Simulation summary

crystal, symmetry, system, lab value, functional, remark, result
GaGe, "R-3m, No. 166", non-spin-polarized, -, DFT (r2SCAN), -, atomic volume 23.2 Å³ per atom
Ni2AlSi3, "R3m, No. 160", -, -, DFT (r2SCAN), -, net magnetic moment μ 0.00 Bohr magnetons per atom
BaWO4-II, -, temperature: 300, "BaWO4 (tetragonal, I41/a): thermal conductivity 3 W/(m K)", Boltzmann equation in r2SCAN+U, -, "directionally averaged κL at 300 K (BTE, r2SCAN+U) 1.16 W/(m·K); r2SCAN+U BTE phonon thermal conductivity κph in the direction of poorest heat conduction at 300 K 0.72 W/(m·K); lattice thermal conductivity anisotropy κ_max/κ_min at 300 K (r2SCAN+U, BTE) 2.07; mean relative phonon linewidth at 300 K (r2SCAN+U) 2.8 %; r2SCAN+U coherence fraction κC/(κP + κC) at 300 K 32 %"
Mn2Pd5Sn, "Pbam, No. 55", -, -, DFT (r2SCAN), -, atomic volume 15.6 Å³ per atom
CaHf3B8, "P6/mmm, No. 191", -, -, "the Boltzmann equation for a metal (r2SCAN, scaled by Ziman's formula, with PBEsol's spin-orbit correction)", -, "Ziman resistivity ρe-ph at T = 77 K (r²SCAN plus SOC correction, if any) 1.41 micro-ohm cm"
Li2O, "Pnma, No. 62", -, "Li2O (CaF2 type, Fm-3m): density 2.013 g/cm³; Li2O (Fm-3m): cohesive energy 1168 kJ/mol (atomization energy of the solid, per formula unit)", DFT (r2SCAN), -, calculated density 2.19 g/cm³; energy relative to competing phases 89 meV atom⁻¹; E_coh 3.89 eV atom⁻¹
Tl2SrTe2, "P-3m1, No. 164", -, -, "HSE06 with spin-orbit coupling where it matters, over all directions", -, electron band mass 0.41 m0
MgIn3AsSe4, "R3m, No. 160", -, -, "r2SCAN, of the electrons alone, at long wavelengths", -, n_max − n_min 0.034; index of refraction (n) 2.482
GeTaS3, "Pnma, No. 62", -, -, DFT (r2SCAN), -, calculated density 5.27 g/cm³; energy relative to competing phases 53 meV atom⁻¹; E_coh 4.93 eV atom⁻¹; DOS at EF 0.33 per eV per atom
GeSi4C5, I-4m2, -, -, hybrid DFT (HSE06), -, calculated direct band gap 2.45 eV; calculated Eg^SOC 2.22 eV; calculated density 3.84 g/cm³; energy relative to competing phases 85 meV atom⁻¹
LaIrPt2Si, "P4mm, No. 99", -, -, DFT (r2SCAN), -, calculated density 13.48 g/cm³; E_coh 6.46 eV atom⁻¹; DOS at EF 0.169 per eV per atom
Li4MoO5, "Cc, No. 9", -, Li4MoO5 (P-1): volume 8.91 Å³/atom (diffraction), r2SCAN+U, -, atomic volume 8.8 Å³ per atom
AgCuP2S2, "P3_1, No. 144", -, -, DFT (r2SCAN), -, atomic volume 18.9 Å³ per atom
CaAgVO4, "Pnma, No. 62", -, -, DFT (r2SCAN), -, formation energy per atom -2.41 eV atom⁻¹
Be3Ti4N6, "R3m, No. 160", (10-17) surface plane, -, DFT (r2SCAN), -, surface formation energy 1.82 J/m²
BiTa3S6, "P-62m, No. 189", temperature: 300, -, DFT (r2SCAN), "without scattering by electrons; metallic, and in good metals electrons carry most of the heat; the lattice part leaves out scattering by electrons, so may be too high", "LTC in the direction of easiest heat flow at 300 K from the phonon Boltzmann equation at the r2SCAN level 7.88 W/(m·K); lattice contribution to the thermal conductivity at 300 K (directional average, single isotope per element, r2SCAN + BTE) 5.99 W/(m·K); lattice thermal conductivity along the a axis at 300 K from the Boltzmann transport equation with r2SCAN 7.88 W/(m·K); lattice thermal conductivity along the b axis at 300 K (BTE, r2SCAN) 7.88 W/(m·K); lattice thermal conductivity κL in the c direction at 300 K from the phonon BTE with the r2SCAN functional 2.01 W/(m·K)"
CaAl2O4, P21/m, -, -, DD-RSH-CAM, -, calculated minimum direct energy gap less the fundamental gap with the dielectric-dependent range-separated hybrid DD-RSH-CAM 0.00 eV
MgZr2N3, "P-3m1, No. 164", -, -, DFT (r2SCAN), -, formation energy per atom -1.71 eV atom⁻¹
Ti5GeN4, "P6_3/mmc, No. 194", -, -, "r2SCAN, from the optical spectrum", -, free-carrier plasma frequency ωp 3.34 eV
BaMn2OTe2, "Imm2, No. 44", -, -, DFT (r2SCAN), -, spin-induced phonon frequency shift at the Gamma point 24 cm-1; lowest Γ-point optical phonon frequency across both magnetic orders 62 cm-1
LiBaIrF6, "F-43m, No. 216", -, -, hybrid DFT (HSE06), -, calculated electronic band gap 4.62 eV
Ag2In2Te3Se, "C2, No. 5", -, -, hybrid DFT (HSE06), -, calculated electronic band gap 0.92 eV
Hf2PbC, P63/mmc, spin-orbit: if heavy, -, "the Boltzmann equation for a metal (r2SCAN, scaled by Ziman's formula, with PBEsol's spin-orbit correction)", -, "Ziman resistivity ρe-ph at T = 77 K (r²SCAN plus SOC correction, if any) 3.52 micro-ohm cm"
Ta2B, "I4/m, No. 87", spin-orbit: if heavy, -, "the bands' velocities (r2SCAN, with PBEsol's spin-orbit correction)", -, "plasma frequency ωp (r²SCAN, with any spin-orbit correction) 4.18 eV"